Calculations on CsRbCa2Bi2 (space group P4mm) with LDA yield an E_f of -0.9 eV/atom.
With HSE06, we obtain for GaIn2BP4 (space group Amm2) a computed VBM–CBM gap of 1.0 eV.
Experimentally, unstrained Ta2C (P-3m1) has a volume of 13.77 Å³/atom (293 K, diffraction). With MACE-MPA-0 (machine-learned potential), we obtain for α-Ta2C (space group P-3m1) (-0.8% biaxial strain in the (11-20) plane) a volume per atom of 14 Å³/atom.
With MACE-MPA-0 (machine-learned potential), we obtain for HfTi2Rh2NiAl3 (space group Amm2) a lowest q = 0 optical phonon frequency ν_opt (minus sign if imaginary) of 106.3 cm-1.
With HSEsol, we obtain for Si4S7O (space group P1) a computed VBM–CBM gap of 3.6 eV.
In experiments on Ti3Pt (Pm-3n), the volume is 15.91 Å³/atom (diffraction). With PET-OMat-S (machine-learned potential), we obtain for Ti3Pt (space group P6_3/mmc) a volume per atom of 16 Å³/atom.
Calculations on CsRbLa2O4 (space group P-6m2) (+3% biaxial strain in the (0001) plane, other dimensions held) with TM yield a computed minimum vertical band gap of 3.045 eV.
With r2SCAN+D4, we obtain for BaSrAl3GaO8 (space group P3) (remark: doubtful: the cell and its end members may not have kept one structure) a ΔH_mix relative to BaSrAl4O8 (P-31m) and BaSrGa4O8 (P-31m) of 1.089 meV/atom.
With N12, we obtain for Co2NiCu3Sn6 (space group R-3) (at 4 GPa) a volume per atom of 17 Å³/atom.
With PET-OMat-S (machine-learned potential), we obtain for Y2Ga2AlN5 (space group R-3m) an E_f of -0.8 eV/atom.
With HSE06+D3, we obtain for Sn3ZnO4 (space group Amm2) a lowest q = 0 optical phonon frequency ν_opt (minus sign if imaginary) of 75.96 cm-1.
Calculations on TiIrMgAl (space group F-43m) (on the lattice of TiIrZnAl) with GW (G0W0 from r2SCAN) yield a computed minimum vertical band gap of 1.724 eV.